First-principles data

TaMoSe4 (tantalum molybdenum selenide) [No. 187], uniaxial strain ε = +1.6% along [11-20] | rev-vdW-DF2 | cell parameter a: 3.378 Å | lattice parameter c: 12.94 Å | crystallographic density Dx: 7.621 g/cm^3 | mean nearest-neighbour distance: 2.566 Å | shortest Se nearest-neighbour distance: 2.547 Å | maximum distance from Se to its first-shell neighbors: 2.597 Å
GaB5N3Sb3 [No. 5], at 6 GPa | PBE+D3(BJ) | cell parameter a: 8.847 Å | lattice parameter b: 5.015 Å | lattice parameter c: 8.265 Å | crystallographic density Dx: 4.914 g/cm^3 | mean nearest-neighbour distance: 1.687 Å | shortest B nearest-neighbour distance: 1.366 Å
Pb2MnHgO4 (lead manganese mercury oxide) [No. 123] | DFT (PBE) | cell parameter a: 3.762 Å | lattice parameter c: 10.31 Å | crystallographic density Dx: 8.356 g/cm^3 | mean nearest-neighbour distance: 2.256 Å | shortest Hg nearest-neighbour distance: 3.224 Å | maximum distance from Hg to its first-shell neighbors: 3.224 Å
Na2MnGe3O9 [P63/m] | PBE+U | cell parameter a: 6.710 Å | lattice parameter c: 10.35 Å
GaAlNSb [No. 160] | r2SCAN+rVV10 | cell parameter a: 3.136 Å | lattice parameter c: 26.08 Å | crystallographic density Dx: 5.214 g/cm^3 | mean nearest-neighbour distance: 2.103 Å
In2GaPAs2 [No. 71], at 2 GPa | DFT (PBEsol) | cell parameter a: 3.825 Å | lattice parameter b: 5.476 Å | lattice parameter c: 11.53 Å | crystallographic density Dx: 6.600 g/cm^3 | mean nearest-neighbour distance: 2.650 Å | shortest In nearest-neighbour distance: 2.672 Å
monoclinic CsH2PO4 [No. 11] | r2SCAN meta-GGA | cell parameter a: 4.918 Å | lattice parameter b: 6.294 Å | lattice parameter c: 7.882 Å | crystallographic density Dx: 3.287 g/cm^3 | mean nearest-neighbour distance: 1.468 Å | lattice angle β of the conventional cell: 107.8 °; vs experimental value: a = 7.912, b = 6.383, c = 4.882 Å (295 K, on the paper's own axes), density 3.2 g/cm³ (monoclinic)
ordered Si0.5Ge0.125Sn0.375 [No. 3], uniaxial strain ε = +3% along [010] | r2SCAN meta-GGA | cell parameter a: 5.814 Å | lattice parameter b: 6.097 Å | lattice parameter c: 5.828 Å | crystallographic density Dx: 4.349 g/cm^3 | mean nearest-neighbour distance: 2.498 Å | shortest Ge nearest-neighbour distance: 2.475 Å